How well do first-principles methods describe AlV2O4 (Fd-3m)?

Volume
- calculated, r2SCAN: 10.01 Å³/atom
- calculated, MACE-MPA-0 (machine-learned potential): 10.66 Å³/atom
- calculated, LDA: 9.281 Å³/atom
- calculated, SevenNet-l3i5 (machine-learned potential): 10.6 Å³/atom
- calculated, PBE: 9.873 Å³/atom
- expt.: 9.82 Å³/atom (diffraction)

Lattice constant a
- calculated, r2SCAN: 8.292 Å
- calculated, LDA: 8.04 Å
- expt.: 8.192 Å (diffraction)